Within DFT-PBE, KPbCl3 [Pm-3m] is found to have a density of 3.178 g/cm^3, a mean nearest-neighbor separation of 3.081 Å, a lattice constant a of 5.690 Å and an average nearest-neighbor distance at the 6-coordinate Pb site of 2.845 Å.
Within DFT (LDA), Ca2SbVO6 [I4/m] is found to have an average DOS within approximately ±0.2 eV of the Fermi level of 0.487 states/eV per atom, a DOS spin polarization near EF of 98.44 % and a maximum local spin moment of 1.928 μB.
Mg5Zn2O7 [R-3m] (-0.75% uniaxial strain along [11-20]) was studied in DFT-PBEsol, where its hole effective mass (harmonic mean over directions) equals 1.352 m_0, its E_strained − E_unstrained equals 0.512 meV atom⁻¹ and its σ (uniaxial, tension positive) equals -2.103 GPa.
Within DFT-r2SCAN, t-Se (remark: without LO-TO splitting) is found to have a maximum zone-center phonon frequency (no LO-TO splitting) of 246 cm^-1. Experiment gives it a highest zone-centre phonon of 237 cm⁻¹ (trigonal, A1 Raman).
Within PBE+D3(BJ), Al2CO [F-43m] is found to have an energy per atom referenced to the R3m atomic arrangement of 7.749 meV atom⁻¹.
Sb2S2Te [I4/mmm] (at 1 GPa) was studied in DFT-PBE, where its lattice constant a equals 4.500 Å, its unit-cell parameter c equals 12.54 Å, its density equals 5.690 g/cm^3, its mean nearest-neighbor separation equals 2.857 Å, its shortest Te–neighbor distance in the first coordination shell equals 3.608 Å and its first-shell Te bond distance (max.) equals 3.860 Å.
Within DFT-PBE, BaTi2SnO6 [P4/mmm] is found to have a computed band-gap energy of 1.0 eV.
ScBiFe2O6 [R3] was studied in MACE-MPA-0 (machine-learned potential), where its arithmetic mean of the Voigt and Reuss shear moduli equals 54.27 GPa, its Young's modulus E in the Hill approximation equals 143.2 GPa, its C11 equals 238.1 GPa, its C12 equals 123.2 GPa, its C13 equals 80.85 GPa and its C33 equals 171.1 GPa.
A sheet of AuCuO4Cl2 was studied in DFT-HSE06, where its E_vac − E_VBM equals 7.8 eV.
InBP2 [R3m] was studied in MACE-MPA-0 (machine-learned potential), where its lowest zone-center optical phonon frequency (negative if imaginary) equals 83.06 cm^-1.
CaZnO2 [P3m1] was studied in DFT-PBE, where its density equals 3.776 g/cm^3, its mean nearest-neighbor separation equals 2.076 Å, its lattice constant a equals 3.545 Å, its unit-cell parameter c equals 11.11 Å and its average nearest-neighbor distance at the 4-coordinate Ca site equals 2.216 Å.
TaW3Si3Ge [Pmm2] was studied in PET-MAD-S 1.6 (machine-learned potential), where its average volume per atom equals 15 Å³ per atom.
Ru2PtNi [P-6m2] was studied in DFT-PBEsol (remark: without LO-TO splitting), where its maximum zone-center phonon frequency (no LO-TO splitting) equals 268 cm^-1.
Within GFN1-xTB (tight binding), AgCu2Br3 [I-4m2] is found to have a C13 of 43.03 GPa, a C33 of 55.17 GPa and a C44 of 11.06 GPa.
YScAl2N4 [Pmm2] was studied in PET-OMAD-S (machine-learned potential), where its ΔHf equals -1.5 eV per atom.
Within GLLB-SC, GeBi3SbSe7 [P3m1] is found to have a computed Eg (direct) of 0.622 eV.
Within PET-OMat-S (machine-learned potential), Co2Ni2Ag [R-3m] is found to have an average volume per atom of 12 Å³ per atom.
Within PBE+D3(BJ), In6Te2Se3S [Cm] (-1.5% biaxial strain in the (010) plane) is found to have a lattice constant a of 16.91 Å, a lattice constant b of 4.143 Å, a unit-cell parameter c of 12.41 Å, a density of 5.544 g/cm^3, a mean nearest-neighbor separation of 2.657 Å and a shortest S–neighbor distance in the first coordination shell of 2.535 Å.
Within rev-vdW-DF2, CaCuP [P63/mmc] is found to have a computed band-gap energy of 0.0 eV. Experimentally, CaCuP (hexagonal, planar Cu-P sheets, P63/mmc) has an optical gap of 2.5 eV (film, optical transmission and reflection).
GaAl6PAs6 [Cm] was studied in AM05, where its average volume per atom equals 23 Å³ per atom.
Within PET-OMat-S (machine-learned potential), ordered Ta0.5Nb0.5C [P4/mmm] is found to have an average volume per atom of 11 Å³ per atom.
D019 Ni3Sn was studied in DFT-PBE, where its computed band-gap energy equals 0.0 eV. Experiment gives it a band gap of 0 eV (metallic, no gap).
Within PET-MAD-S 1.6 (machine-learned potential), rock-salt LiCl [Fm-3m] (-2% uniaxial strain along [111]) is found to have an average volume per atom of 17 Å³ per atom. As measured, unstrained LiCl (Fm-3m) has a volume of 17.00 Å³/atom (diffraction).
Within DFT-r2SCAN, Hf2WMo3N6 [P3m1] (+1.6% strain applied along the [0001] axis) is found to have an average DOS within approximately ±0.4 eV of the Fermi level of 0.386 states/eV per atom, an E_strained − E_unstrained of 4.950 meV atom⁻¹ and a σ (uniaxial, tension positive) of 9.558 GPa.